First-principles data

Experimentally, unstrained MgNaAs (P4/nmm) has a volume of 23.18 Å³/atom (diffraction). With PBE, we obtain for MgNaAs (P4/nmm, tetragonal) (-1.5% axial strain in the [001] direction) a cell volume per atom of 23.2 Å3/atom.

Calculations on PbCrSr<sub>2</sub>O<sub>6</sub> (Fm-3m, cubic) with r2SCAN yield a crystallographic density D<sub>x</sub> of 6.743 g/cm^3, an avg. NN distance r<sub>NN</sub> of 2.119 Å, a unit-cell parameter a of 8.054 Å and a Pb-site bond length averaged over the 6 nearest neighbours of 2.117 Å.

Experimentally, unstrained ZnS (F-43m) has a highest zone-centre phonon of 277 cm⁻¹ (Raman scattering at room temperature). Calculations on ZnS (P6<sub>3</sub>/mmc, hexagonal) (in the NiS lattice) with CHGNet 0.3.0 (machine-learned potential) (remark: without LO-TO splitting) yield a highest phonon wavenumber at q = 0 (without LO–TO splitting) of 391 1/cm.

Experimentally, unstrained CaCl2 (Pnnm) has a volume of 28.09 Å³/atom (diffraction). With PBEsol, we obtain for CaCl<sub>2</sub> (Fm-3m, cubic) ((001) in-plane biaxial strain of +2%) a cell volume per atom of 25.0 Å3/atom.

With PBEsol, we obtain for InBNAs (R3m) a density of states N(E) averaged over approximately E<sub>F</sub> ± 0.2 eV of 0.047 states/eV per atom.

Calculations on Ga2CS (R3m) with HSE06 yield a theoretical band gap of 1.69 eV.

Calculations on ZnCo (P-6m2, hexagonal) with SCAN yield a density of states N(E) averaged over approximately E<sub>F</sub> ± 0.2 eV of 0.626 states/eV per atom, a mean Fermi speed of 4.330 10⁵ m/s, a spin polarization near the Fermi level of -61.30 % and a largest atomic spin magnetic moment of 1.825 μ_B.

With LDA, we obtain for a two-dimensional structure of AlCrBr<sub>6</sub> (in the CrFeBr<sub>6</sub> lattice) a magnetic moment per atom of 0.38 μB per atom.

With PET-OMat-S (machine-learned potential), we obtain for SnSi<sub>2</sub>CGe<sub>2</sub> (P3m1, trigonal) (-2% axial strain in the [0001] direction) a cell volume per atom of 19.8 Å3/atom.

When CoPt (CuAu type, P4/mmm) is measured, the saturation moment per atom is 1 μB (0 K, ordered state). With LDA, we obtain for L11 CoPt (remark: not the ground state) a magnetic moment per atom of 0.00 μB per atom.

With PBE, we obtain for Ru (P63/mmc) (remark: doubtful) a density of states N(E) averaged over approximately E<sub>F</sub> ± 0.2 eV of 1.088 states/eV per atom.

Calculations on MoMnCdAl9 (P-6m2) with PBE+rVV10L yield a magnetic moment per atom of 0.09 μB per atom.

Calculations on AuMn (Pm-3m, cubic) with PBEsol yield a cell volume per atom of 15.4 Å3/atom.

Calculations on a sheet of WMoSe3Te with r2SCAN+SOC (remark: doubtful) yield a CBM depth below vacuum of 4.13 eV.

With r2SCAN, we obtain for PbSi<sub>5</sub>C<sub>5</sub>Sn (P3m1, trigonal) (pressurized to 4 GPa) (remark: doubtful) a density of states N(E) averaged over approximately E<sub>F</sub> ± 0.4 eV of 0.114 states/eV per atom.

Calculations on Al<sub>8</sub>RuLa<sub>2</sub> (P4/mmm, tetragonal) with MACE-MPA-0 (machine-learned potential) yield a ΔE<sub>f</sub> of -0.40 eV per atom.

Calculations on PtRu (P4/mmm, tetragonal) ((001) in-plane biaxial strain of +0.8%) with PBEsol yield a cell volume per atom of 14.2 Å3/atom.

With GFN1-xTB (tight binding), we obtain for ordered Hf<sub>0.25</sub>Zr<sub>0.25</sub>Ti<sub>0.5</sub>S<sub>2</sub> (Pm, monoclinic) ((001) in-plane biaxial strain of -2.4%) (remark: doubtful: it relaxed to a cell whose proportions differ from the given one's by over 8%) a theoretical min. direct gap of 0.358 eV.

With PBE, we obtain for Mg3ZnSi2O8 (R-3m) (+2.4% biaxial strain in the (0001) plane) a unit-cell parameter a of 5.942 Å, a c lattice constant of 13.84 Å, a crystallographic density D<sub>x</sub> of 3.795 g/cm^3, an avg. NN distance r<sub>NN</sub> of 1.809 Å, a smallest first-neighbour distance of silicon of 1.684 Å and a maximum distance from Si to its first-shell neighbors of 1.693 Å.

Calculations on BiI (P6<sub>3</sub>/mmc, hexagonal) with PBE+D3(BJ) yield a density of states N(E) averaged over approximately E<sub>F</sub> ± 0.2 eV of 1.113 states/eV per atom, a mean Fermi speed of 4.657 10⁵ m/s and a relative total energy (C2/m phase taken as zero) of 751.4 meV per atom.

With LDA, we obtain for NiPtSi (F-43m, cubic) (pressurized to 2.5 GPa) (remark: without LO-TO splitting) a highest phonon wavenumber at q = 0 (without LO–TO splitting) of 296 1/cm.

With PBE, we obtain for a sheet of InCr2FeO4Br4 (remark: not the ground state) a largest atomic spin magnetic moment of 3.654 μ_B.

With LDA, we obtain for Cd<sub>2</sub>C (Fm-3m, cubic) a Poisson's ratio from the Hill-averaged bulk and shear moduli of 0.332, a polycrystalline P-wave velocity of 4.493 km/s, a polycrystalline shear wave velocity of 2.255 km/s and a Debye temperature (elastic) of 300.8 K.

With PBE+U, we obtain for Ni<sub>2</sub>FeTeO<sub>6</sub> (R3, rhombohedral) a magnetic moment per atom of 0.41 μB per atom.